Fe5Pt3Ni2 (P4/mmm, No. 123) / GGA-PBEsol / net magnetic moment μ 1.6 Bohr magnetons per atom
KLaNbRuO6 (F-43m, No. 216), +1.5% uniaxial strain along [111] / GGA-PBEsol (remark: doubtful) / net magnetic moment μ 0.1 Bohr magnetons per atom
BiMnCrO6 (P42nm) / r²SCAN / net magnetic moment μ 0.0 Bohr magnetons per atom
ZrVSe4 (Pc, No. 7), -3.6% biaxial strain in the (001) plane / HSE06 / net magnetic moment μ 0.2 Bohr magnetons per atom
Sr3VRu2O9 (P6_3/mmc, No. 194) / PBE+U / net magnetic moment μ 0.0 Bohr magnetons per atom
Mn6Hg2CN (P4/mmm, No. 123) / revPBE / net magnetic moment μ 1.9 Bohr magnetons per atom
SrCo2Si2O7 (Pmn21) / r²SCAN / net magnetic moment μ 0.0 Bohr magnetons per atom
TiNbO4 (I-4m2) / LDA / net magnetic moment μ 0.0 Bohr magnetons per atom
Fe3Pd5 (Pmm2, No. 25) / GGA-PBE / net magnetic moment μ 1.3 Bohr magnetons per atom
MnPbF6 (P4/mmm, No. 123), on the lattice of HgPbF6 / LDA+U / net magnetic moment μ 0.5 Bohr magnetons per atom
FeSi-type MnSi, +3% uniaxial strain along [110], other dimensions held / GGA-PBE / net magnetic moment μ 0.5 Bohr magnetons per atom; vs measured: unstrained MnSi (B20, P213): saturation moment per atom 0.2 μB (spontaneous moment per Mn; helimagnetic in zero field)
La2FeAlO6 (R-3, No. 148), +1.5% biaxial strain in the (0001) plane, other dimensions held / GGA-PBE (remark: not the ground state) / net magnetic moment μ 0.5 Bohr magnetons per atom
fct CoPt, at 4.5 GPa / GGA-PBEsol / net magnetic moment μ 1.1 Bohr magnetons per atom; vs measured: CoPt (P4/mmm) at ambient pressure: net moment 1.2 μB/atom
BiVSe4 (P-6m2) / LDA (remark: doubtful: the cell isn't fully relaxed) / net magnetic moment μ 0.0 Bohr magnetons per atom
MnS2 (R-3m) / r²SCAN+rVV10 / net magnetic moment μ 1.0 Bohr magnetons per atom
Bi2FeAlO6 (R-3, No. 148), +1% biaxial strain in the (0001) plane / GGA-PBE / net magnetic moment μ 0.5 Bohr magnetons per atom
Cd2FeClBr5 (P3m1, No. 156), -1.5% biaxial strain in the (0001) plane / rVV10 / net magnetic moment μ 0.4 Bohr magnetons per atom
VCrRh2B2 (P-62m, No. 189) / GGA-PBE / net magnetic moment μ 0.0 Bohr magnetons per atom
NiPtAg2Co4 (P4/mmm) / GGA-PBEsol / net magnetic moment μ 1.0 Bohr magnetons per atom
Sr2ZrFeO6 (Fm-3m, No. 225), +1.6% uniaxial strain along [110] / GGA-PBEsol / net magnetic moment μ 0.2 Bohr magnetons per atom
RuFe2Pd (P4/mmm, No. 123), -1.6% biaxial strain in the (001) plane / GGA-PBE (remark: doubtful) / net magnetic moment μ 0.0 Bohr magnetons per atom
EuScMn4P4 (P2/m, No. 10) / GGA-PBEsol / net magnetic moment μ 1.4 Bohr magnetons per atom
MnCo4Ni3 (P-4m2, No. 115), -3% biaxial strain in the (100) plane / GGA-PBEsol / net magnetic moment μ 1.4 Bohr magnetons per atom
HgNiO2 (R-3m), on the lattice of CdNiO2 / GGA-PBEsol / net magnetic moment μ 0.0 Bohr magnetons per atom
Co3Pt2Cu3 (P-4m2, No. 115), +2.25% uniaxial strain along [001] / GGA-PBE / net magnetic moment μ 0.7 Bohr magnetons per atom
Mn3Ni3AsP2 (P-6, No. 174) / LDA (remark: not the ground state) / net magnetic moment μ 0.9 Bohr magnetons per atom
hcp Co (P6_3/mmc, No. 194), at 10 GPa / r²SCAN / net magnetic moment μ 1.7 Bohr magnetons per atom; vs measured: Co (hcp, P63/mmc) at ambient pressure: saturation moment per atom 1.71 μB
ScFeGe (P-62m, No. 189), -0.5% biaxial strain in the (10-10) plane / LDA / net magnetic moment μ 0.5 Bohr magnetons per atom
TiCrO2Cl2 (Pmm2, No. 25) / HSEsol / net magnetic moment μ 0.7 Bohr magnetons per atom
CoAgCu (P3m1) / GGA-PBEsol (remark: not the ground state) / net magnetic moment μ 0.5 Bohr magnetons per atom
MnAuAl4 (I422, No. 97) / SCAN / net magnetic moment μ 0.4 Bohr magnetons per atom
TaNbCo4 (F-43m, No. 216), -1% uniaxial strain along [001] / GGA-PBEsol / net magnetic moment μ 0.1 Bohr magnetons per atom